Simulation summary

| formula | space group | system | functional | remark | result | experiment |
|---|---|---|---|---|---|---|
| ZrHf<sub>3</sub>Si<sub>4</sub> | Pmm2, orthorhombic | on the lattice of ZrTi3Si4 | GGA-PBE | - | DOS within ~0.2 eV of E<sub>F</sub> 0.380 states/eV per atom | - |
| HgIn<sub>5</sub> | P-6m2, hexagonal | - | LDA | - | DOS within ~0.2 eV of E<sub>F</sub> 0.458 states/eV per atom | - |
| CoFe | Cmmm | - | r²SCAN | - | DOS within ~0.2 eV of E<sub>F</sub> 0.500 states/eV per atom; average Fermi velocity 5.589 10⁵ m/s; spin polarization ratio near the Fermi energy -49.49 %; maximum atom-resolved spin moment 2.837 μB | CoFe (Pm-3m): ordered moment 2.9 μB (for Fe, ordered alloy, neutron diffraction and magnetometer) |
| ZnTiIr<sub>2</sub> | Fm-3m, cubic | - | PW91 | doubtful | DOS within ~0.2 eV of E<sub>F</sub> 0.107 states/eV per atom | - |
| L12 Pt3In | Pm-3m | - | r²SCAN | - | DOS within ~0.2 eV of E<sub>F</sub> 0.725 states/eV per atom; average Fermi velocity 4.135 10⁵ m/s; modulus of rigidity (Hill average) 70.99 GPa; Young's modulus E in the Hill approximation 192.2 GPa; C<sub>11</sub> 286.9 GPa; C<sub>12</sub> 186.1 GPa | - |
| HfVSe<sub>4</sub> | C2/m, monoclinic | - | PBE+D3(BJ) | - | DOS within ~0.2 eV of E<sub>F</sub> 0.485 states/eV per atom; spin polarization ratio near the Fermi energy 71.17 %; maximum atom-resolved spin moment 1.189 μB | - |
| FeNi | P3m1 | on the lattice of RuNi | GGA-PBE | - | DOS within ~0.2 eV of E<sub>F</sub> 1.174 states/eV per atom; spin polarization ratio near the Fermi energy -70.40 %; maximum atom-resolved spin moment 2.697 μB; Drude ħω_p (rms average over x, y and z) 5.320 eV; basal-plane Drude plasma energy ħω_p 5.616 eV; c-axis Drude plasma frequency 4.670 eV | unstrained Fe0.5Ni0.5 (alloy, Fm-3m): ordered moment 2.54 μB (single crystal, for Fe, 300 K, disordered, neutron scattering) |
| TiCoNiSi<sub>6</sub> | P3m1, trigonal | -1% uniaxial strain along [1-100] | r²SCAN | doubtful: the average over energy may be far from the value at the Fermi level itself, and can even change the other way | DOS within ~0.2 eV of E<sub>F</sub> 0.222 states/eV per atom | - |
| LiAlPtSn | F-43m, cubic | - | PBEsol+SOC | - | DOS within ~0.2 eV of E<sub>F</sub> 0.248 states/eV per atom; average Fermi velocity 6.461 10⁵ m/s | - |
| CdPbSe<sub>2</sub> | P4mm, tetragonal | at 4 GPa | rev-vdW-DF2 | - | DOS within ~0.2 eV of E<sub>F</sub> 0.249 states/eV per atom; average Fermi velocity 3.847 10⁵ m/s | - |
| Cu<sub>2</sub>AuIn<sub>2</sub> | P3m1, trigonal | -1% biaxial strain in the (10-10) plane | r²SCAN | - | DOS within ~0.2 eV of E<sub>F</sub> 0.245 states/eV per atom | - |
| Ti<sub>5</sub>C<sub>2</sub>N<sub>3</sub> | C2/m, monoclinic | +1.5% biaxial strain in the (001) plane | LAK | - | DOS within ~0.2 eV of E<sub>F</sub> 0.340 states/eV per atom | - |
| face-centered cubic Ta | - | - | PW91 | - | DOS within ~0.2 eV of E<sub>F</sub> 1.238 states/eV per atom; average Fermi velocity 5.512 10⁵ m/s | - |
| YZn | Pm-3m | on the lattice of YCu | WC | - | DOS within ~0.2 eV of E<sub>F</sub> 1.166 states/eV per atom; average Fermi velocity 2.725 10⁵ m/s | - |
| Ag<sub>2</sub>Cu<sub>2</sub>Al | Immm, orthorhombic | -2.4% biaxial strain in the (100) plane | LDA | - | DOS within ~0.2 eV of E<sub>F</sub> 0.273 states/eV per atom | - |
| TaCrCN | R3m, rhombohedral | - | AM05 | doubtful | DOS within ~0.2 eV of E<sub>F</sub> 0.387 states/eV per atom; spin polarization ratio near the Fermi energy 3.49 % | - |
| DyTiSi | P4/nmm, tetragonal | - | r²SCAN | - | DOS within ~0.2 eV of E<sub>F</sub> 2.441 states/eV per atom; spin polarization ratio near the Fermi energy -64.08 %; maximum atom-resolved spin moment 4.919 μB | ordered moment 9.4 μB (for Dy, give or take 0.3, at 2 K, by neutron diffraction, on a powder) |
| CuInO<sub>2</sub> | P4mm, tetragonal | at 8 GPa | GGA-PBE | - | DOS within ~0.2 eV of E<sub>F</sub> 0.269 states/eV per atom; average Fermi velocity 6.041 10⁵ m/s | - |
| CrZrCN | P4/mmm | on the lattice of VZrCN | GGA-PBEsol | - | DOS within ~0.2 eV of E<sub>F</sub> 0.562 states/eV per atom; average Fermi velocity 3.377 10⁵ m/s; spin polarization ratio near the Fermi energy 57.13 %; maximum atom-resolved spin moment 2.275 μB | - |
| Cu<sub>3</sub>Au<sub>3</sub>Sn<sub>2</sub> | P-6m2, hexagonal | +1.6% biaxial strain in the (10-10) plane | GGA-PBE | - | DOS within ~0.2 eV of E<sub>F</sub> 0.269 states/eV per atom | - |
| siderite (FeCO<sub>3</sub>) | - | -0.8% biaxial strain in the (0001) plane | LAK | - | DOS within ~0.2 eV of E<sub>F</sub> 0.826 states/eV per atom; spin polarization ratio near the Fermi energy -100 %; maximum atom-resolved spin moment 3.687 μB | unstrained FeCO3 (calcite type, R-3c): ordered moment 5 μB (for Fe, neutron diffraction) |
| VWSi4 | Cmmm | -0.5% uniaxial strain along [100] | r²SCAN | - | DOS within ~0.2 eV of E<sub>F</sub> 0.303 states/eV per atom; strain energy per atom 0.470 meV/atom; uniaxial stress (tension positive) -2.250 GPa | - |
| TaW<sub>2</sub>Mo<sub>2</sub> | C2/m, monoclinic | +1.6% biaxial strain in the (001) plane | LDA | - | DOS within ~0.2 eV of E<sub>F</sub> 0.451 states/eV per atom | - |
| L12 TiPt3 | Pm-3m | - | MS2 | - | DOS within ~0.2 eV of E<sub>F</sub> 0.326 states/eV per atom; average Fermi velocity 2.947 10⁵ m/s | - |